crystal, symmetry, case, measured, method, calculated largest energy gap near the Fermi level [eV], calculated HOMO-LUMO energy gap ΔE_HL [eV]
Bi1 Sb1 Se1 Te2, P-1, "neutral antimony vacancy, calculated in a cell of 30 atoms", -, r2SCAN+D4, 0.685, 0.000
Ca2 N2 Zn1, I4/mmm, -, "band gap = 1.6 eV (crystalline Ca2 N2 Zn1, powder)", TPSS, 0.693, 0.693